Simulation summary

When LiBiHg2S4 (I-42m, #121) is calculated with r2SCAN+rVV10, the E_form is -0.45 eV per atom. When Ni2IrZn3 (P-3m1) is calculated with r²SCAN, the ε_2^inter(3 eV) is 9.8 and the ε_2^inter(5 eV) is 10. When ScGaAl (P63/mmc) is calculated with r²SCAN, the real dielectric function ε_1(633 nm) is -0.78 and the optical dielectric constant (imaginary part, 633 nm) is 20. We ran r²SCAN on WIr3 (Pmmn, #59) and found that its volume per atom is 14.5 Å3/atom. Measurements on WIr3 (P63/mmc) find a volume of 14.35 Å³/atom (diffraction). When CsPb2IF4 (P4/mmm) is calculated with r2SCAN shifted to the HSE06 gap, the n_o(589 nm) is 2.06 and the n_c(589 nm) is 1.96. We ran r²SCAN on V3Ru4Si (R-3m, #166) and found that its PDOS(E_F) of vanadium 3d orbitals per eV per atom of V is 1.19, its PDOS(E_F) of ruthenium 4d orbitals per eV per atom of Ru is 0.41 and its PDOS(E_F) of silicon 3p orbitals per eV per atom of Si is 0.029. We ran r²SCAN on Sc6Hf3Zr (P21/m) and found that its density of states at the Fermi level is 1.07 per eV per atom. When Cu2Al2Te3Se (C2) is calculated with r2SCAN with spin–orbit coupling, the Δ_SO is 0.39 eV, the hole-band spin splitting is 2 meV, the spin-splitting coefficient α_VB is 0.22 eV Å, the conduction-band spin splitting is 2 meV and the k-linear conduction-band spin-splitting coefficient is 0.19 eV Å. We ran r²SCAN on MgTa4Ir5 (P4/mmm, #123) and found that its reflectance (λ = 450 nm) is 54 %, its reflectance (λ = 550 nm) is 51 %, its reflectance (λ = 633 nm) is 47 % and its reflectance (λ = 650 nm) is 47 %. When Bi3HfNbO9 (P21, #4) is calculated with r2SCAN with spin–orbit coupling, the hole-band spin splitting is 3 meV, the conduction-band spin splitting is 180 meV and the k-linear conduction-band spin-splitting coefficient is 0.92 eV Å. When CoPS (P213) is calculated with r²SCAN, the electron band mass is 3.30 mₑ. We ran r2SCAN+rVV10 shifted to the HSE06 gap on C32H32Br2N4Pd (P-1, #2) and found that its direct absorption edge (α = 1 μm⁻¹) is 4.23 eV, its computed absorption edge offset above E_g is 0.53 eV, its direct absorption edge (α = 10 μm⁻¹) is 4.28 eV, its linear absorption coefficient (direct transitions, 589 nm) is 0.00 per μm and its theoretical maximum power conversion efficiency of a 0.5 μm thick solar cell from direct absorption is 0.0 %.